Benchmark for Li2MgSn (Fm-3m)

Lattice constant a
- calculated, PBE: 6.681 Å
- measured: 6.764 Å